| formula | symmetry | method | average volume per atom [Å^3/atom] | observed |
|---|---|---|---|---|
| La5Bi2O12 | C2/m | r²SCAN | 16.7 | - |
| Rb12Ag3O5 | P321 | r²SCAN+rVV10 | 27.9 | - |
| VHfBiO₆ | P2₁2₁2 | r²SCAN | 12.8 | - |
| NbAlO₃ | Pca2₁ | r²SCAN | 10.9 | - |
| CsRbHgGe | Ama2 | r²SCAN+rVV10 | 38.0 | - |
| MgSi₁₀C₁₀ | P3m1 | HSE06 | 10.5 | - |
| SnRu₃W₃Ta₂Ti | P4/nmm | r²SCAN | 15.9 | - |
| NbSe₂ | P6₃/mmc | vdW-DF-cx | 20.9 | volume = 21.44 Å³/atom (diffraction) |